Formula  Symmetry  System  Functional  Result  experiment
cubic perovskite barium titanium oxide  -  applied [001]–[110] shear of +4.5%  PBEsol0  calculated minimum direct band gap 3.688 eV  unstrained BaTiO3 (Pm-3m): band gap 3.41 eV (thermal gap from high-temperature equilibrium conductivity (above 600 C), conductivity minimum vs PO2)
C₈H₂₆Al₂N₄  P1̄  -  DD-PBE0  calculated minimum direct band gap 7.048 eV  -
Mg2TiO4  Imma  at 4 GPa  r2SCAN meta-GGA  calculated minimum direct band gap 3.821 eV  -
tetragonal silver indium diselenide  -  ε_biax = +0.5% in the (110) plane  PBE0  calculated minimum direct band gap 1.567 eV  unstrained AgInSe2 (I-42d): band gap 1.2 eV
AgSi₂AsP₂  Cc  -  HSE06 hybrid DFT  calculated minimum direct band gap 1.150 eV  -
magnesium telluride  F4̄3m  -  MS-B86bl  calculated minimum direct band gap 3.170 eV  band gap 3.6 eV
zinc-blende SiGe  F-43m  -  HSE06 hybrid DFT  calculated minimum direct band gap 2.498 eV  -
Al₄GaNP₄  Imm2  uniaxial strain ∥ [001]: -2%  r2SCAN meta-GGA  calculated minimum direct band gap 1.026 eV  -
TiSn₂S₅Se  Cm  -  HSE06+D3  calculated minimum direct band gap 1.445 eV  -
HfH₂Se₂  C2/m  -  r2SCAN meta-GGA  calculated minimum direct band gap 1.808 eV  -
C₆H₉FO₄  P2₁2₁2₁  -  evGW@r2SCAN  calculated minimum direct band gap 8.999 eV  -
SrCu₂SiS₄  I4̄2m  -  HSE06 hybrid DFT  calculated minimum direct band gap 2.544 eV; optical transition energy (median) 7.209 eV  SrCu2SiS4 (P31): smallest direct gap 3.4 eV (powder, diffuse reflectance)